Computed values

GGA-PBE predicts that Br substituting for S in stannite Cu2MnSnS4 (I-42m) (12.5% Br) has an electronic density of states near the Fermi level (within about 0.4 eV) of 0.247 states/eV per atom, a spin polarization around the Fermi energy of 1.64 %, a net magnetic moment of the simulation cell (spin only) of 9.041 Bohr magnetons and a largest atomic spin magnetic moment of 3.913 Bohr magnetons.
r²SCAN gives a Cu_Ru center in ZrRuP (P31m) (sublattice concentration 1/9) an electronic density of states near the Fermi level (within about 0.4 eV) of 0.462 states/eV per atom.
GFN1-xTB (tight binding) gives WMo₂ReS₈ (Pmm2) (remark: doubtful: it relaxed to a cell whose proportions differ from the given one's by over 8%) an electronic density of states near the Fermi level (within about 0.4 eV) of 0.217 states/eV per atom.
GGA-PBEsol predicts that a Bi_Te center (next to 1 Mo and 2 Re) in MoReS₂Te₂ (Imm2) (sublattice concentration 1/8) has an electronic density of states near the Fermi level (within about 0.4 eV) of 0.388 states/eV per atom.
r²SCAN gives a Sn_Ge[0] center (site 6 of 7) in SnGe₇ (R3m) (32-atom supercell) an electronic density of states near the Fermi level (within about 0.4 eV) of 0.046 states/eV per atom.
revPBE gives Pd₂Zn (Pnma) (remark: doubtful) an electronic density of states near the Fermi level (within about 0.4 eV) of 0.346 states/eV per atom.
vdW-DF-cx predicts that an In_W center in NbWS₃Te (P3m1) (sublattice concentration 1/4) has an electronic density of states near the Fermi level (within about 0.4 eV) of 0.615 states/eV per atom.
rSCAN gives SrSi₂ (I4₁/amd) an electronic density of states near the Fermi level (within about 0.4 eV) of 0.265 states/eV per atom.
r²SCAN gives Fe₇Co (Im3̄m) an electronic density of states near the Fermi level (within about 0.4 eV) of 0.578 states/eV per atom, a spin polarization around the Fermi energy of -51.37 % and a largest atomic spin magnetic moment of 2.800 Bohr magnetons.
AM05 gives a neutral Cu-on-Rh antisite (site 2 of 2) in CuRh2N2Cl2 (R3m) (28-atom cell) an electronic density of states near the Fermi level (within about 0.4 eV) of 0.504 states/eV per atom.
r²SCAN gives CaCo2As2 (I4/mmm) an electronic density of states near the Fermi level (within about 0.4 eV) of 0.510 states/eV per atom, a spin polarization around the Fermi energy of 5.14 % and a largest atomic spin magnetic moment of 0.850 Bohr magnetons. Experimentally, it has an ordered moment of 0.37 μB (for Co, 10 K, saturation magnetisation).
r²SCAN predicts that a Ta_Nb center in NbV₃O₈ (C2/m) (sublattice concentration 1/4) has an electronic density of states near the Fermi level (within about 0.4 eV) of 0.387 states/eV per atom, a spin polarization around the Fermi energy of 99.82 %, a net magnetic moment of the simulation cell (spin only) of 16 Bohr magnetons and a largest atomic spin magnetic moment of 1.115 Bohr magnetons.
GGA-PBE gives a Cᵢ[0] center in ZrTa₂C₃ (Pmmn) (24-atom supercell) an electronic density of states near the Fermi level (within about 0.4 eV) of 0.259 states/eV per atom.
GGA-PBE predicts that a Zr_Ti center (6-fold site) in Ti₃W₃Al₂C₄ (P3̄m1) (doped with 11.1% zirconium) has an electronic density of states near the Fermi level (within about 0.4 eV) of 0.411 states/eV per atom.
DFT-LDA gives ZrTiInN (P-6m2) an electronic density of states near the Fermi level (within about 0.4 eV) of 0.507 states/eV per atom.
GGA-PBEsol predicts that TaWCo₆ (P6̄m2) has an electronic density of states near the Fermi level (within about 0.4 eV) of 0.919 states/eV per atom.
rVV10 gives a Zr_Nb center in VTaNbC₃ (P3m1) (sublattice concentration 1/4) (remark: doubtful: the cells may differ in a second way, such as a distortion that only some of them made, so their differences needn't come from the stated change) an electronic density of states near the Fermi level (within about 0.4 eV) of 0.375 states/eV per atom.
SCAN gives PtIrPd₂Ge₂Si₂ (Pm) an electronic density of states near the Fermi level (within about 0.4 eV) of 0.232 states/eV per atom.
GGA-PBE predicts that LaBi₂GaBr₃ (P4/mmm) has an electronic density of states near the Fermi level (within about 0.4 eV) of 0.501 states/eV per atom.
GGA-PBE gives a Vac_Ge[0] center in TaGe₂ (P3₂12) (27-atom supercell) an electronic density of states near the Fermi level (within about 0.4 eV) of 0.324 states/eV per atom.
WC predicts that BaCaSi4 (C2221) has an electronic density of states near the Fermi level (within about 0.4 eV) of 0.233 states/eV per atom.
GGA-PBE gives TaSe₂ (P6₃/mmc) (remark: doubtful) an electronic density of states near the Fermi level (within about 0.4 eV) of 0.643 states/eV per atom.
GGA-PBEsol predicts that an O_N center in rock-salt TiN (sublattice concentration 1/16) has an electronic density of states near the Fermi level (within about 0.4 eV) of 0.417 states/eV per atom.
GGA-PBE gives AgCuAl₄ (Cmme) an electronic density of states near the Fermi level (within about 0.4 eV) of 0.342 states/eV per atom.